Computed values

* MoPt4 [I4/m]: MEAM (force field) shear modulus (VRH average) 66.59 GPa, E_Hill 184.6 GPa, elastic modulus C11 362.6 GPa, elastic modulus C12 233.8 GPa, elastic modulus C13 230.4 GPa, elastic modulus C33 327.1 GPa
* MgScY₂ [P4/mmm]: PET-MAD-S 1.6 (machine-learned potential) shear modulus (VRH average) 14.33 GPa, E_Hill 38.29 GPa, elastic modulus C11 60.72 GPa, elastic modulus C12 22.45 GPa, elastic modulus C13 38.16 GPa, elastic modulus C33 38.11 GPa
* InO₄P [I4₁/amd]: SevenNet-0+D3(BJ) (machine-learned potential) shear modulus (VRH average) 58.88 GPa, E_Hill 156.7 GPa, elastic modulus C11 236.6 GPa, elastic modulus C12 53.42 GPa, elastic modulus C13 130.4 GPa, elastic modulus C33 378.2 GPa
* In2AlAs2Sb [P3m1]: hybrid DFT (HSE06) shear modulus (VRH average) 30.04 GPa, E_Hill 76.39 GPa, elastic modulus C11 98.86 GPa, elastic modulus C12 35.05 GPa, elastic modulus C13 30.57 GPa, elastic modulus C33 112.0 GPa
* CuGaMgSe₃ [Cm]: DFT (PBEsol) shear modulus (VRH average) 21.62 GPa, E_Hill 57.99 GPa, Poisson's ratio (Voigt–Reuss–Hill average) 0.341, speed of sound (longitudinal, polycrystalline) 4.353 km/s, transverse elastic wave velocity in the polycrystal 2.136 km/s
* In4GaNAs4 [I-4]: DFT (PBEsol) shear modulus (VRH average) 31.85 GPa, E_Hill 82.72 GPa, elastic modulus C11 103.7 GPa, elastic modulus C12 46.00 GPa, elastic modulus C13 55.14 GPa, elastic modulus C33 96.57 GPa
* β-cristobalite SiO2 [I-42d]: PET-OMAD-S (machine-learned potential) shear modulus (VRH average) 29.60 GPa, E_Hill 61.65 GPa, total energy with respect to the P41212 structure -2.70 meV/atom, Poisson's ratio (Voigt–Reuss–Hill average) 0.042, speed of sound (longitudinal, polycrystalline) 5.331 km/s, transverse elastic wave velocity in the polycrystal 3.687 km/s [expt.: SiO2 (P3121): shear modulus = 44.3 GPa (295 K, Voigt-Reuss-Hill average of measured elastic constants); SiO2 (amorphous): Poisson's ratio = 0.17; SiO2 (amorphous, fused quartz): transverse speed of sound = 3764 m/s; SiO2 (amorphous, vitreous): Young's modulus = 73 GPa (298 K); SiO2 (quartz, P3121): longitudinal speed of sound = 5970 m/s (mean over crystal orientations)]
* Al₄Sb₅Sc [I-4]: SevenNet-l3i5 (machine-learned potential) shear modulus (VRH average) 9.70 GPa, E_Hill 27.06 GPa, elastic modulus C11 51.32 GPa, elastic modulus C12 36.29 GPa, elastic modulus C13 39.30 GPa, elastic modulus C33 55.57 GPa